Calculations on rhombohedral La2SbTe [#160] with vdW-DF-cx yield a volume of 34 Å³ per atom. With SCAN+rVV10, we obtain for SiBiTe3 [R-3] a volume of 33 Å³ per atom. With GFN1-xTB (tight binding), we obtain for InGaAlAs3 [Cc] a volume of 24 Å³ per atom. With optPBE-vdW, we obtain for orthorhombic PtCu3 [#65] a volume of 13 Å³ per atom. Experiment gives SiO2 (P3221) a volume of 12.54 Å³/atom (diffraction). With rigid-ion Morse (force field), we obtain for β-cristobalite silicon dioxide [#122] (remark: doubtful) a volume of 17 Å³ per atom. With r2SCAN+rVV10+SOC, we obtain for rhombohedral LuInSe2 [#160] a volume of 27 Å³ per atom. Measurements on unstrained InP (F-43m) find a volume of 25.27 Å³/atom (diffraction). With LDA+SOC, we obtain for indium(III) phosphide (+2% biaxial strain in the (110) plane) a volume of 25 Å³ per atom. With PBEsol, we obtain for rhombohedral SnPb4Se2Te3 [#160] a volume of 31 Å³ per atom. Calculations on hexagonal TiPdSi [#186] with AM05 yield a volume of 15 Å³ per atom. Calculations on SrOs2O6 [P-31m] with HSE06 yield a volume of 14 Å³ per atom. With HSE06, we obtain for rhombohedral RbCrS2 [#160] a volume of 22 Å³ per atom. With r2SCAN, we obtain for monoclinic Sr3Al2As3P [#5] (-1.2% uniaxial strain along [100]) a volume of 26 Å³ per atom. Calculations on tetragonal LaSc2Si3 [#123] with rMS-RPBEl yield a volume of 20 Å³ per atom. Calculations on tetragonal CsRbCd2Sb2 [#99] with r2SCAN yield a volume of 36 Å³ per atom. With PET-OMAD-S+D3(BJ) (machine-learned potential), we obtain for rhombohedral Cu3VSe3Te [#160] a volume of 20 Å³ per atom. With BEEF-vdW, we obtain for monoclinic CdZn2HgSeTe3 [#8] a volume of 32 Å³ per atom.